Computed values

* cubic Sr6BiO8 (Fm-3m): r²SCAN formation energy per atom -2.6 eV/atom
* orthorhombic LaNi (Cmcm): r2SCAN+rVV10 bulk elastic modulus 58 GPa
* tetragonal PbTi15O32 (P-4m2): r2SCANh net spin moment 0.0 μB per atom
* orthorhombic LiTa5Ru6(100) (Immm): r²SCAN WF 4.6 eV
* tetragonal Zn5SeS4 (I-4), neutral missing Zn atom, Zn-rich chemical potentials: r²SCAN formation enthalpy 4.4 eV
* tetragonal MnIr4(121) (I4/m): r²SCAN WF 5.2 eV
* rhombohedral Bi3InO6 (R-3), H at an interstitial site: derived from the study of a defect (r2SCAN, against HSE06's band edges), and from the study of self-trapping (r2SCAN, with the carrier's self-interaction removed) energy cost of replacing a hole with a proton -0.69 eV
* Ba3BiRu2O9 (C2/c): r²SCAN V/N 15 Å³ per atom; vs experimental value: volume = 15.02 Å³/atom (293 K, diffraction)
* monoclinic NaV3O7 (C2): HSE06 calculated band gap 2.0 eV
* cubic ZrNi4Sn (F-43m): PBEsol net spin moment 0.0 μB per atom
* tetragonal Dy5GeSe4 (I4/m): r2SCAN+rVV10 shear modulus μ 50 GPa, E 126 GPa
* realgar (As4S4) (P21/c), Mo on As's site: r2SCAN+rVV10, against HSE06's band edges donor energy level below the bottom of the conduction band 1.44 eV, acceptor charge transition level referenced to the VBM 1.60 eV, depth of the defect's deepest level from the nearer band edge 0.82 eV
* orthorhombic Ti3AgN (Cmcm): r²SCAN density ρ 6.19 g/cm^3, energy relative to competing phases 58 meV per atom, atomisation energy per atom 5.18 eV/atom, D(E_F) 0.78 per eV per atom
* Ba12Sm4Co5Al3O30 (P1): r²SCAN formation energy per atom -2.8 eV/atom
* monoclinic LiVMoO6 (Cm): r2SCAN+rVV10 formation energy per atom -2.3 eV/atom
* orthorhombic Ti5VRh6 (Immm): r²SCAN formation energy per atom -0.8 eV/atom
* cubic TiCo2Be (Fm-3m): r²SCAN formation energy per atom -0.3 eV/atom
* rhombohedral SnNb2(CP3O12)(PO4)3(11-20) (R3): r²SCAN (remark: perhaps lowered by a distortion) surface energy σ 0.9 J m-2
* CuTi6N4 (R-3m): r²SCAN V/N 11 Å³ per atom
* tetragonal La2O (P4/mmm): r²SCAN net spin moment 0.0 μB per atom
* triclinic KSbSe2 (P-1): G0W0 from r2SCAN (with r2SCAN's spin-orbit coupling added) calculated lowest direct G₀W₀ quasiparticle gap including SOC 2.45 eV, calculated difference between the direct and fundamental band gaps (G0W0+SOC) 0.04 eV
* tetragonal Ga2BiAs (P-4m2): r2SCAN+rVV10 shear modulus μ 33 GPa, E 83 GPa
* monoclinic Pb2MnTeO6 (C2/m): r2SCAN+U bulk elastic modulus 132 GPa
* tetragonal Zn2SnSiP4 (I-4): r²SCAN hydrogenic donor ionization energy E_D 41.2 meV, orbit radius of a donor electron in the hydrogenic model 14.4 Å, total (electronic + ionic) dielectric constant ε_0 for screening of a point charge 12.1